Calculated properties

According to DFT-PBEsol, Sn2SiC (space group R3m, #160) has a formation energy of 0.4 eV per atom. According to DFT-PBEsol, Hf2Rh3 (space group I4/mmm) has a formation energy of -0.8 eV per atom. According to hybrid DFT (HSE06), LaTlS2 (space group Imma, #74) has a directionally averaged hole effective mass (harmonic mean) of 0.584 m_0. According to MACE-MPA-0 (machine-learned potential), MnAu2Ga (space group Fm-3m, #225) (remark: without LO-TO splitting) has an ω_max(Γ) of 152 cm^-1. At the HSE06+D3(BJ) level, Pt3ZrTeSe7 (space group P3m1, #156) (P = 1.5 GPa) shows a computed VBM–CBM gap of 0.0 eV. According to OFR2, Fe3Al (triiron aluminide) (space group I4/mmm, #139) (biaxially strained by -3% in the (001) plane) has a net magnetic moment μ of 1.5 μB/atom. In the lab, unstrained Fe3Al (Fm-3m) shows a saturation moment per atom of 1.3 μB. According to vdW-DF-cx, Tl4F3Br (space group Pmmm) has a conduction-band effective mass of 0.35 m_0. At the DFT (r2SCAN) level, Mg8SeTe7 (space group Pmm2, #25) shows a conduction-band effective mass of 0.23 m_0. At the r2SCAN-L level, NbW3S3Se5 (space group P3m1, #156) (biaxially strained by +1% in the (0001) plane) shows a density of states N(E) averaged over approximately EF ± 0.4 eV of 0.251 states/eV per atom. According to PET-MAD-S 1.6+D3(BJ) (machine-learned potential), C10H8Br2Cl2N2Pd (space group P-1) has a volume per atom of 14 Å^3/atom. In experiments on it, the volume is 14.00 Å³/atom (150 K, diffraction). At the optB88-vdW level, WZrS4 (space group Cmm2) shows a density of states N(E) averaged over approximately EF ± 0.2 eV of 0.648 states/eV per atom. At the DFT (r2SCAN) level, AgIn2PSe2 (space group I-4m2) shows a lattice constant a of 4.201 Å, a c-axis lattice parameter of 18.54 Å, a density of 5.343 g/cm3 and an average nearest-neighbor distance of 2.593 Å. At the DFT-PBEsol level, WZ indium(III) phosphide (biaxially strained by -0.8% in the (10-10) plane) shows a computed smallest valence-to-conduction band gap at the same k-point of 0.654 eV. In experiments on InP (P63mc), the band gap is 1.42 eV (nanostructure, 300 K, photoluminescence). At the PBEsol+DMFT level, Ti3PtB4 (space group Pmmm) shows a maximum long-time d-shell magnetic moment in the paramagnetic phase of 0.061 Bohr magnetons, a largest instantaneous d-shell moment m_inst of 1.566 Bohr magnetons and a QP mass enhancement of 1.085. According to DFT (r2SCAN), Ca2Cu3AlPb4 (space group P-4m2, #115) has a volume per atom of 23 Å^3/atom. At the DFT (LDA) level, Bi2InO4F (space group C2/m, #12) ((001) in-plane biaxial strain of +1.6%, no out-of-plane cell relaxation) shows a computed smallest valence-to-conduction band gap at the same k-point of 2.191 eV. According to DFT (LDA), cubic PbZrO3 (space group Pm-3m) has a computed smallest valence-to-conduction band gap at the same k-point of 2.357 eV. At the PBE+U level, Ag2Ni3TaO8 (space group R-3m) shows a largest local magnetic moment (spin contribution) of 1.670 Bohr magnetons. According to B1WC, YOBr (yttrium oxybromide) (space group P4/nmm, #129) has a computed VBM–CBM gap of 5.7 eV. According to B3LYP, Au2InGaSe2Te2 (space group C2, #5) has a computed smallest valence-to-conduction band gap at the same k-point of 0.464 eV. According to vdW-DF2, BaLa2O4 (space group Cmcm) has a computed smallest valence-to-conduction band gap at the same k-point of 2.864 eV. At the PBEsol+DMFT level, Y2Cr2CSi2 (space group C2/m) shows a maximum long-time d-shell magnetic moment in the paramagnetic phase of 0.269 Bohr magnetons, a largest instantaneous d-shell moment m_inst of 1.986 Bohr magnetons and a QP mass enhancement of 1.259. According to HSE12s, C26H12Cl4GaSe14 (space group P21/m, #11) (lattice parameters set to C26H12Cl4GaS14 values) has a computed VBM–CBM gap of 0.0 eV. At the DFT (r2SCAN) level, MoRu8 (space group I4/mmm, #139) (remark: doubtful) shows a density of 12.06 g/cm3. According to mBEEF, Mg5Ni6Al (space group Immm, #71) (remark: doubtful: it includes the strain energy of another functional's geometry) has a formation energy of -0.3 eV per atom. At the PET-OMAD-S (machine-learned potential) level, Zr2Ti2C3 (space group C2/m, #12) (shear strain of +3% between the [001] and [010] directions) shows a strain energy Es of 5.137 meV per atom and a shear stress τ of 4.110 GPa. At the DFT (r2SCAN) level, V5C4N (space group R-3m, #166) (lattice parameters set to Nb5C4N values) (remark: doubtful) shows a net magnetic moment μ of 0.2 μB/atom. At the v2-sregTM level, VCo (space group Pm-3m) (+3% uniaxial strain along [111], other dimensions held) shows a net magnetic moment μ of 1.0 μB/atom. According to HSE06+D3, CO2-III (space group Cmce) has a computed VBM–CBM gap of 8.3 eV. At the hybrid DFT (HSE06) level, Na2CdSnSe4 (space group I-4, #82) (lattice parameters set to Na2MnSnSe4 values) shows a computed VBM–CBM gap of 2.3 eV. At the DFT (r2SCAN) level, Zn8SeTe7 (space group Pmm2) (+1.2% shear strain between [100] and [001]) shows an average nearest-neighbor distance of 2.596 Å, a smallest first-neighbour distance of zinc of 2.493 Å and a maximum distance from Zn to its first-shell neighbors of 2.656 Å. At the DFT (r2SCAN) level, Hf4CoNi3Ge4 (space group I-42m) (+2% biaxial strain in the (001) plane, other dimensions held) (remark: doubtful) shows a strain energy Es of 12.57 meV per atom.